First-principles data

According to HSEsol, SnAgNi₂ [P6₃/mmc] has a density of states within about 0.2 eV of the Fermi level of 0.431 states/eV per atom. At the PET-OMAD-S (machine-learned potential) level, Al₂InP₂Sb [Cm] (remark: without LO-TO splitting) shows a top optical phonon of 429 cm⁻¹. At the PET-OMAD-S (machine-learned potential) level, Cd₅SSe₂Te₂ [R3m] (remark: without LO-TO splitting) shows a top optical phonon of 198 cm⁻¹. At the OFR2 level, TaNbCSn [P-3m1] shows a density of states within about 0.2 eV of the Fermi level of 0.417 states/eV per atom. At the LDA level, Hf₂SSeTe₂ [P3m1] shows a volume of 25.0 Å³ per atom. According to vdW-DF3-opt2, BaIn2 [P63/mmc] (remark: doubtful: it includes the strain energy of another functional's geometry) has an energy of formation of -0.53 eV per atom. According to HSE06, K₂FrI₂Cl [Cm] has a calculated band gap of 4.57 eV. According to LDA, ZrHf₂Se₃Te₃ [P31m] has an energy of formation of -1.09 eV per atom. At the r2SCAN+D3(BJ) level, zircon-type VLuO₄ (+1% uniaxial strain along [110]) shows a mean electronic relative permittivity of 4.142 and a long-wavelength refractive index (mean over directions) of 2.035. At the PBEsol level, NbTaC₂ [P-6] shows an elastic constant C33 of 523.6 GPa, an elastic constant C44 of 131.8 GPa, a Poisson's ratio (Hill average) of 0.352, a longitudinal speed of sound in a polycrystal of 6.027 km/s, a transverse speed of sound in a polycrystal of 2.880 km/s and an elastic Debye temperature of 422.0 K. According to PBEsol, CaPb₂AsBr₂Cl [P4/mmm] has a density of states within about 0.2 eV of the Fermi level of 0.145 states/eV per atom, a shear modulus (Hill average) of 16.29 GPa, a Young's modulus (Hill average) of 42.88 GPa, an elastic constant C11 of 86.47 GPa, an elastic constant C12 of 19.05 GPa and an elastic constant C13 of 12.31 GPa. At the r2SCAN level, Ga₃Al₃Ni₄Ta₂ [I4/mmm] (on the lattice of V2Ni4Al3Ga3) shows a density of states within about 0.4 eV of the Fermi level of 0.398 states/eV per atom. According to SevenNet-l3i5 (machine-learned potential), Al₃ScN₄ [P3m1] (-3% biaxial strain in the (0001) plane) has a volume of 11.2 Å³ per atom. At the HISS level, alpha-TeO₂ [P4₁2₁2] (-2% biaxial strain in the (110) plane) shows a calculated band gap of 4.66 eV. In experiments on TeO2 (P41212), the optical gap is 3.69 eV (from a Tauc plot for an indirect gap, at room temperature, by diffuse reflectance, on a powder). According to PBEsol, SnGaLa₂ [Amm2] has a bulk modulus of 57 GPa. According to MACE-MPA-0 (machine-learned potential), Al₆CuIr [P4/mmm] (remark: without LO-TO splitting) has a top optical phonon of 327 cm⁻¹.